Calculated properties

formula, space group, system, theory, remark, V/N [Å³ per atom], experiment
MnNiO2, Cmmm, at 8 GPa, DFT-PBEsol, -, 9.0, -
Sr2AuAl7, "P-4m2, no. 115", -, MACE-MPA-0 (machine-learned potential), -, 21.8, -
LaTaNbAu2, "I-4m2, no. 119", -, optB88-vdW, -, 22.1, -
W2AlC, "Cm, no. 8", -, DFT-r2SCAN, -, 13.0, -
V3B4, "Immm, no. 71", -, DFT (LDA), -, 8.2, volume 8.52 Å³/atom (diffraction)
Ca2MnSeO6, "I4/m, no. 87", -, PET-OMat-S (machine-learned potential), not the ground state, 11.7, -
RbBe3ZnPAs2, Pmm2, -, DFT-r2SCAN, -, 18.5, -
Mg2SnGeS6, R3, -, DFT-HSE06, -, 19.9, -